With an independent-particle absorption spectrum (r2SCAN, shifted to HSE06's gap), we obtain for rock-salt SrTe (space group Fm-3m) a birefringence at 589 nm of 0.000, a refractive index at 589 nm of 2.46 and a calculated height of the onset of absorption above the band gap of 0.80 eV. In the lab, it shows a refractive index of 2.408 (at 589 nm).
With HSE06, we obtain for (C3H9S)2(B12H12) (space group R-3) a calculated least direct gap of 6.18 eV.
With r²SCAN, we obtain for K3NaMo2O8 (space group C2/c) a volume of 17 Å³/atom. Experiment gives it a volume of 17.14 Å³/atom (290 K, diffraction).
Calculations on potassium Kurrol's salt (KPO$_3$) (space group No. 14) with HSE06 yield a calculated band gap of 7.0 eV.